Simulation summary

monoclinic MgZn2Cd2O5 (#8) was studied in optB88-vdW (remark: doubtful: it includes the strain energy of another functional's geometry), where its heat of formation equals -1.71 eV per atom.

Within PBE, rhombohedral YInGa2Al4O12 (#146) is found to have a heat of formation of -2.49 eV per atom.

Sc6AlInN8 (Pmm2) was studied in PET-OMAD-S (machine-learned potential), where its heat of formation equals -1.67 eV per atom.

Within LDA, orthorhombic Al2In2PAs3 (#38) is found to have a heat of formation of -0.36 eV per atom.

A nanosheet of monoclinic Hf3SSe5 (#8) (1 monolayer) was studied in PBE+D3(BJ), where its heat of formation equals -1.28 eV per atom.

Within MACE-MPA-0 (machine-learned potential), SnGeSb2Te5 (Cm) is found to have a heat of formation of -0.14 eV per atom.

orthorhombic TaVNbWO8 (#44) was studied in PBEsol, where its heat of formation equals -2.45 eV per atom.

Sc4O3SeS2 (C2) was studied in LDA (remark: doubtful: it includes the strain energy of another functional's geometry), where its heat of formation equals -2.69 eV per atom.

monoclinic ScInGaN3 (#8) was studied in PBEsol, where its heat of formation equals -0.77 eV per atom.

ZrSe2 (Pca21) was studied in rSCAN (remark: doubtful: it includes the strain energy of another functional's geometry), where its heat of formation equals -1.42 eV per atom.

tetragonal NbP (#109) was studied in revPBE (remark: doubtful: it includes the strain energy of another functional's geometry), where its heat of formation equals -0.99 eV per atom.

Within PET-OMat-S (machine-learned potential), MoTe2 (P21/m) (remark: doubtful: it includes the strain energy of another functional's geometry) is found to have a heat of formation of -0.24 eV per atom. Measurements on it find a formation enthalpy of -84 kJ/mol (powder, 298.15 K, quoted from O'Hare and Hope).

Within LDA, a nanosheet of trigonal Sc2Ge2S5 (#164) (1 monolayer) is found to have a heat of formation of -1.26 eV per atom.

rhombohedral In3Ga4P2As5 (#160) was studied in PET-OMAD-S (machine-learned potential), where its heat of formation equals -0.25 eV per atom.

orthorhombic Ni2CuSn (#40) was studied in SevenNet-0 (machine-learned potential), where its heat of formation equals -0.15 eV per atom.

Within LDA, rhombohedral Ag2Au3Bi (#155) (remark: doubtful: it relaxed to a cell whose proportions differ from the given one's by over 8%) is found to have a heat of formation of 0.07 eV per atom.